First-principles data

Tm2H2BrCl3 (P3m1) by r2SCAN+rVV10 -> cell volume per atom 19.2 Å^3/atom
MgInAlF6 (P312) by r2SCAN -> cell volume per atom 15.1 Å^3/atom
NiPS (P213) by r2SCAN -> Fermi-level density of states 0.53 per eV per atom
La2Mo2O7 (I41/a) by HSE06 -> calculated bandgap 0.90 eV
TiVSn4 (I4/mcm) by r2SCAN -> relative change in magnetic moment per unit volumetric strain, (dM/M)/(dV/V) 1.94, incompressibility K 79.6 GPa
Sr2Pd6Si (R-3m) by r2SCAN -> volume-normalised absorption cross-section of a small spherical particle in water over 400–700 nm 17 μm²/μm³, volume-normalised absorption cross-section of a small spherical particle in water over 700–1350 nm 6.0 μm²/μm³
Sc6BiSb2Se3 (C2/m) by r2SCAN -> elastic constant C46 -10.0 GPa
VCr3Al (Cm) by r2SCAN -> ρλ product along the least favorable axis 42.2 ×10⁻¹⁶ Ω m²
Sr2MnTe3 (Pnma) by r2SCAN+rVV10 -> mh* (∥ c) 1.0 m_e, hole effective mass along the a axis 1.8 m_e, hole mass along the b-axis 2.8 m_e
LiPaBr5 (C2/c) by r2SCAN+rVV10 -> average QTAIM charge of Li 0.90 e, average QTAIM charge of Pa 2.33 e, average QTAIM charge of Br -0.65 e
BaAl2Sb2O7 (R32) by r2SCAN shifted to the HSE06 gap -> real part of the refractive index at 589 nm with the electric field perpendicular to c 1.89, refractive index along the c axis at 589 nm 1.79
PdSeO3 (P21/m) by HSE06 -> calculated smallest direct band-gap energy Eg,dir 3.22 eV, calculated band gap with SOC 2.79 eV [observed: PdSeO3 (P21/m): optical gap = 2.71 eV (nanostructure, 2 layers, UV-vis absorption)]
ordered W0.75Mo0.25Te0.5Se1.5 (P-6m2) by r2SCAN shifted to the HSE06 gap + SOC -> real part of the refractive index at 589 nm with the electric field perpendicular to c 4.65, refractive index along the c axis at 589 nm 3.49
C8H24AuIP2 (Cmcm) by r2SCAN+rVV10 -> I 5p PDOS per atom integrated over occupied states 5.7, centroid of the occupied I 5p PDOS (E_VBM = 0) -0.11 eV
LaNiCuIn2 (P4/nmm) by r2SCAN -> real relative permittivity (n² − k²) at 633 nm -3.2, optical dielectric constant (imaginary part, 633 nm) 14
C11H11N3S2 (P-1) by r2SCAN+rVV10 shifted to the HSE06 gap -> zero-frequency electronic refractive index 1.86, ε_inf 3.45, refractive index at 589 nm 1.92, long-wavelength birefringence 0.196, birefringence value (Δn) at λ = 589 nm 0.224, Abbe coefficient 18